With DFT-PBEsol, we obtain for HfWNb2N4 (P-6m2, hexagonal) an energy of formation of -1.12 eV per atom.
In experiments on Ni2ZrSi2 (I4/mmm), the volume is 13.61 Å³/atom (diffraction). Calculations on Ni2ZrSi2 (I4/mmm, tetragonal) with DFT (LDA) yield a volume of 13.1 Å³ per atom.
With MACE-MPA-0 (machine-learned potential), we obtain for ScInN2 (R-3m, rhombohedral) (-1.2% (10-10) biaxial strain) a volume of 12.0 Å³ per atom.
In the lab, LiZnP (F-43m) shows a band gap of 2.04 eV (optical measurement at room temperature). With LAK, we obtain for lithium zinc phosphide (F-43m, cubic) a calculated band gap of 2.02 eV.
With DFT (r2SCAN), we obtain for cubic perovskite CsCdF3 (Pm-3m) a calculated smallest direct gap of 5.358 eV.
With ADP (force field), we obtain for fcc copper (-2.25% (001) biaxial strain) an energy relative to the unstrained cell of 4.964 meV/atom and a mean in-plane stress, positive in tension of -3.193 GPa.
As measured, HfN (Fm-3m) has a plasma energy of 7.3 eV (film, 295 K, Drude-Lorentz fit to published optical spectra). Calculations on B1 hafnium(III) nitride (+2.4% equibiaxial strain in (110), other strain components zero) with DFT-PBE yield a density of states within about 0.2 eV of the Fermi level of 0.326 states/eV per atom, a mean Fermi velocity of 10.16 10⁵ m/s, a Drude plasma energy (mean over directions) of 8.757 eV, a resistivity times mean free path, ρλ (mean over directions) of 6.897 10⁻¹⁶ Ω m², an energy relative to the unstrained cell of 24.82 meV/atom and a mean in-plane stress, positive in tension of 13.52 GPa.
Calculations on MgZn2O3 (I-4m2, tetragonal) (uniaxially strained by +3% along [001]) with DFT-PBEsol yield a volume of 11.9 Å³ per atom.
As measured, Nb2C (hcp, P63/mmc) has a resistivity of 65 μΩ cm (298 K). Calculations on Nb2C (P-3m1) with DFT-PBEsol yield a resistivity at 300 K of 34.7 μΩ cm.
Calculations on NbRu2Ta (Fm-3m, cubic) with PET-OMAD-S (machine-learned potential) (remark: without LO-TO splitting) yield a top optical phonon of 184 cm⁻¹.
Experimentally, MoB2 (P6/mmm) has a = 3.04, c = 3.07 Å (C32) and a density of 7.78 g/cm³ (hexagonal, theoretical density). Calculations on alpha-MoB2 (P6/mmm) with DFT-PBEsol yield a lattice constant a of 3.019 Å, a lattice constant c of 3.282 Å, a density of 7.535 g/cm³, a mean distance to the nearest neighbour of 1.960 Å and a mean distance from Mo to its 12 nearest neighbours of 2.394 Å.
Calculations on Hf2NbCN2 (P-3m1) with DFT (LDA) yield a density of states within about 0.2 eV of the Fermi level of 0.303 states/eV per atom.
With PET-OMAD-S (machine-learned potential), we obtain for CdZnSe2 (P-4m2, tetragonal) an elastic constant C44 of 29.14 GPa, a Poisson's ratio (Hill average) of 0.332, a longitudinal speed of sound in a polycrystal of 3.898 km/s, a transverse speed of sound in a polycrystal of 1.955 km/s and an elastic Debye temperature of 222.9 K.
In experiments on AgBr (Fm-3m) at ambient pressure, the longitudinal speed of sound is 2.9 km/s. In experiments on AgBr (NaCl type, Fm-3m) at ambient pressure, the Debye temperature is 137 K (from elastic constants). In experiments on AgBr (rock salt, Fm-3m) at ambient pressure, the Poisson's ratio is 0.398 (298 K, Hill average of single-crystal constants, ultrasonic pulse). Calculations on rock-salt silver monobromide (at 4 GPa) with DFT-PBEsol yield a Poisson's ratio (Hill average) of 0.424, a longitudinal speed of sound in a polycrystal of 3.493 km/s, a transverse speed of sound in a polycrystal of 1.269 km/s and an elastic Debye temperature of 154.6 K.
In the lab, SrCl2 (Fm-3m) shows a transverse speed of sound of 2.25 km/s (195 K, orientational average). In the lab, SrCl2 (fluorite, Fm-3m) shows a shear modulus of 14.69 GPa (300 K, Hill average from single-crystal constants, resonance), a Poisson's ratio of 0.327 (298 K, Hill average of single-crystal constants, Brillouin scattering elastic constants), a longitudinal speed of sound of 4.307 km/s (300 K, Hill average from single-crystal constants, resonance) and a Debye temperature of 236.7 K (single crystal, 298 K, from elastic constants, isotropic Hill average from single-crystal elastic constants, Brillouin scattering). With PET-OMAD-S (machine-learned potential), we obtain for strontium dichloride (Pnnm, orthorhombic) a shear modulus (Hill average) of 9.42 GPa, a Young's modulus (Hill average) of 25.53 GPa, a Poisson's ratio (Hill average) of 0.355, a longitudinal speed of sound in a polycrystal of 3.939 km/s, a transverse speed of sound in a polycrystal of 1.868 km/s and an elastic Debye temperature of 196.1 K.
Calculations on Al2PSb (P-4m2, tetragonal) (uniaxially strained by -2% along [100]) with PBE+D3(BJ) yield an energy relative to the unstrained cell of 3.154 meV/atom and a uniaxial stress, positive in tension of -2.089 GPa.
Calculations on AlH3 (R-3c) (at 20 GPa) with revPBE+D3(BJ) yield a mean electron mass of 0.34 electron masses.
Calculations on Al3P2As (P3m1) with GW (G₀W₀@PBEsol) yield a calculated smallest direct gap of 3.209 eV.
Calculations on antifluorite disodium selenide (at 2 GPa) with GW (G₀W₀@PBE) yield a calculated band gap of 3.90 eV.
With DFT-PBEsol, we obtain for L1₁-ordered PtCu a resistivity at 300 K of 3.2 μΩ cm.
With r2SCAN+rVV10, we obtain for Sc2PC2 (I4/mmm, tetragonal) an energy of formation of -0.61 eV per atom.
As measured, Ir (Fm-3m) at ambient pressure has a band gap of 0 eV (a metal, no gap). Calculations on fcc Ir (Fm-3m) (at 12 GPa) with WC yield a calculated band gap of 0.00 eV.
With PET-OMAD-S (machine-learned potential), we obtain for NaAg3Cl4 (Pm-3m, cubic) a transverse speed of sound in a polycrystal of 1.478 km/s and an elastic Debye temperature of 181.9 K.
Calculations on CdCSe3 (R-3c, rhombohedral) with DFT-PBE yield an elastic constant C33 of 39.81 GPa, an elastic constant C44 of 8.15 GPa, a Poisson's ratio (Hill average) of 0.366, a longitudinal speed of sound in a polycrystal of 3.278 km/s, a transverse speed of sound in a polycrystal of 1.508 km/s and an elastic Debye temperature of 173.9 K.
Experimentally, NbAs2 (C2/m) has a volume of 18.01 Å³/atom (295 K, diffraction). With DFT (LDA), we obtain for niobium diarsenide (C2/m, monoclinic) a volume of 17.4 Å³ per atom.
Measurements on unstrained SrS (NaCl type, Fm-3m) find a smallest direct gap of 4.83 eV (single crystal, 2 K, direct gap at X point). With PBE+D3, we obtain for rock-salt strontium monosulfide (Fm-3m, cubic) (+4.5% shear deformation between [001] and [110]) a calculated smallest direct gap of 2.837 eV.
Calculations on Na2Zn (I4/mcm, tetragonal) with PBEsol+D3(BJ) yield a volume of 23.6 Å³ per atom.
With EAM (force field), we obtain for Ti2TaAl5 (P4/mmm, tetragonal) (remark: without LO-TO splitting) a top optical phonon of 289 cm⁻¹.
With DFT (LDA), we obtain for zinc-blende aluminum monophosphide (F-43m, cubic) a hole mass (harmonic mean over directions) of 0.335 m_e.
In experiments on LuVO4 (I41/amd) at ambient pressure, the volume is 12.80 Å³/atom (298 K, diffraction). With DFT (LDA), we obtain for zircon-type LuVO4 (I41/amd) (at 9 GPa) a volume of 11.6 Å³ per atom.
With DFT-PBE, we obtain for NiAs-type IrSn (-0.8% (0001) biaxial strain) a density of states within about 0.2 eV of the Fermi level of 0.390 states/eV per atom, a mean Fermi velocity of 7.995 10⁵ m/s, an energy relative to the unstrained cell of 1.930 meV/atom and a mean in-plane stress, positive in tension of -1.895 GPa.
Calculations on γ-VH2 (Fm-3m) with DFT-PBEsol yield a density of states within about 0.2 eV of the Fermi level of 0.453 states/eV per atom, a mean Fermi velocity of 3.554 10⁵ m/s, a Drude plasma energy (mean over directions) of 5.161 eV and a resistivity times mean free path, ρλ (mean over directions) of 7.080 10⁻¹⁶ Ω m².